DFT results

ZnSc3InGa4TiO15 [C2]; an optimally tuned hybrid with spin-orbit coupling; calculated energy gap: 4.99 eV
Sc23SbTe12S24 [Pmm2]; HSEsol; average volume per atom: 24.6 A^3/atom
monoclinic In2Te2Se [#9]; DFT-HSE06; calculated minimum direct band gap: 1.69 eV
orthorhombic YAsO3 [#62]; DFT-HSE06; calculated energy gap: 3.75 eV
monoclinic Mg2SnSiP4 [#7]; DFT-HSE06; calculated energy gap: 2.29 eV
Ca2SnSe3 [P-3m1]; DFT-r2SCAN; density ρ: 4.50 g/cm3; cohesive energy E_c: 4.15 eV atom⁻¹
rhombohedral Pd3AuBi2Sb6 [#148]; DFT-r2SCAN; density ρ: 9.48 g/cm3; decomposition energy (negative if stable): 25 meV/atom; cohesive energy E_c: 3.20 eV atom⁻¹; total density of states (TDOS) at E_F: 0.33 per eV per atom
monoclinic Li2Mg5In2O9 [#8]; G₀W₀@r2SCAN, before the exciton; calculated E_g (G0W0, no excitonic correction): 5.56 eV
orthorhombic Sc2CuAs(010) surface [#63]; DFT-r2SCAN; surface energy γ: 0.76 J m-2
monoclinic TiSi2O6 [#9]; DFT-r2SCAN; density ρ: 2.55 g/cm3; decomposition energy (negative if stable): 63 meV/atom; cohesive energy E_c: 6.51 eV atom⁻¹
Ba3AlO3NHF [Cmce]; DFT-HSE06; calculated minimum direct band gap: 4.83 eV
trigonal NaTaTe2 [#157]; r2SCAN+rVV10; density ρ: 7.35 g/cm3; decomposition energy (negative if stable): 49 meV/atom; cohesive energy E_c: 4.25 eV atom⁻¹
trigonal Li3Ti3Mo4Si4N16 [#156]; DFT-r2SCAN; ΔH_f: -1.14 eV atom⁻¹
triclinic Mn11CoP23N [#1]; DFT-r2SCAN; ΔH_f: -0.37 eV atom⁻¹
orthorhombic K2Sr2NiAs2S2 [#63]; DFT-r2SCAN; net magnetic moment μ: 0.00 Bohr magnetons per atom
Pb2GaNbO6 [R3]; DFT-HSE06; calculated minimum direct band gap: 3.99 eV; calculated E_gap with SO coupling: 3.55 eV
orthorhombic FeB (iron monoboride) [#62]; DFT-PBEsol; bulk modulus B_0: 318 GPa [measured: bulk modulus 248 GPa (powder, X-ray diffraction in a diamond anvil cell to 24 GPa)]
La4Si2TeS [R-3m], (01-15) surface; r2SCAN+rVV10; surface energy γ: 0.93 J m-2
monoclinic CaMgSi2N4(010) surface [#7]; DFT-r2SCAN; adsorption energy of intact CH4 (r²SCAN): -0.17 eV
triclinic Y6CdTcSi8O28 [#1]; DFT-r2SCAN; bulk modulus B_0: 116 GPa
orthorhombic Sn2TeSe(012) surface [#26]; DFT-r2SCAN; surface energy γ: 0.20 J m-2
scheelite-type rubidium metaperiodate, treated as non-magnetic; r2SCAN+rVV10; average volume per atom: 18.4 A^3/atom [measured: RbIO4 (I41/a): volume 19.04 Å³/atom (diffraction)]
hexagonal Ta2OsAl3 [#194]; DFT-r2SCAN; mean energy for a set of vacant lattice sites: 2.38 eV
Ca3Ga2Ge4O14 [P321]; DFT-r2SCAN; calculated energy gap: 3.47 eV